When GaAl₃P₂Sb₂ in R3m (applied [11-20]–[1-100] shear of +1.2%) is calculated with B3PW91, the calculated band gap is 0.86 eV.

When Cs₂PdTe₂ in Immm is calculated with r2SCAN meta-GGA, the energy of formation is -0.98 eV/atom.

We ran DFT (PBEsol) on MnTiNbAu in P4mm and found that its longitudinal speed of sound in a polycrystal is 4.801 km/s, its transverse speed of sound in a polycrystal is 2.460 km/s and its elastic Debye temperature is 328.2 K.

When MgZnSe₂ in R-3m (biaxially strained by -2.4% in the (10-10) plane) is calculated with DFT (PBEsol), the volume is 18.8 Å³/atom.

When Be₂PbZnTe₄ in P3m1 is calculated with HISS+SOC (remark: without LO-TO splitting), the top optical phonon is 434 cm-1.

We ran PET-OMat-S (machine-learned potential) on scheelite-type BaWO4 in I41/a (+1.2% shear strain between [110] and [001]) (remark: without LO-TO splitting) and found that its top optical phonon is 869 cm-1. When unstrained BaWO4 (scheelite, I41/a) is measured, the highest zone-centre phonon is 926 cm⁻¹ (single crystal, 300 K, Raman scattering).

We ran r²SCAN+D3(BJ)-ATM on SrCaMo₂O₈ in I-4 and found that its mean electronic relative permittivity is 3.621, its long-wavelength refractive index (mean over directions) is 1.903 and its birefringence (extraordinary less ordinary index) is 0.003.

We ran HSE06 hybrid DFT on Mn3Ni2 in Immm and found that its calculated band gap is 0.00 eV.

We ran r²SCAN+rVV10 on TlBiTe₂ (thallium bismuth telluride) in R3m and found that its volume is 35.3 Å³/atom.

We ran HSE06 hybrid DFT on Mg₃CdO₄ in Imm2 (at the lattice parameters of Mg₃ZnO₄) and found that its calculated band gap is 3.64 eV.

We ran PBEsol+D3(BJ) on CSe2 in Cmce (at 1.5 GPa) (remark: doubtful: it relaxed to a cell whose proportions differ from the given one's by over 8%; without LO-TO splitting) and found that its top optical phonon is 1231 cm-1.

We ran DFT-LDA on Y₃Sc₂AlN₆ in C2/m and found that its calculated smallest direct gap is 0.171 eV.